DFT (r2SCAN) run on NaCrSe2 [R-3m] finished: enthalpy of formation = -1.11 eV/atom
r²SCAN+rVV10 run on Mn6CN2 [Pnnm] finished: maximum spin polarization of the current over all directions = 17 %
r²SCAN+rVV10 run on Tl3GaSb4 [Cm] finished: enthalpy of formation = 0.02 eV/atom
DFT (r2SCAN) run on NaAuHfO3 [C2/m] finished: calculated E_g (direct) = 2.82 eV
DFT (r2SCAN) run on Li14MgNi3N6 [P31m] (remark: the magnetic order is undecided) finished: maximum local magnetic moment = 0.54 μB, magnetization = 0.09 T, unsigned degree of spin polarisation at E_F = 92 %, energy advantage of parallel spin alignment over the best alternative arrangement = 1 meV per magnetic atom
DFT (r2SCAN) run on cubic SrRuO3 (remark: the crystal is unstable) finished: energy released on O2 uptake = 2.98 eV per molecule
DFT (r2SCAN) run on YCoAl4(211) surface [Pmma], no spin finished: work function Φ = 4.23 eV
r²SCAN+rVV10 run on Sc2Te3 [R-3c] finished: volume per atom = 30.1 Å^3/atom; vs lab value: Sc2Te3 (Fddd): volume = 29.41 Å³/atom (298 K, diffraction)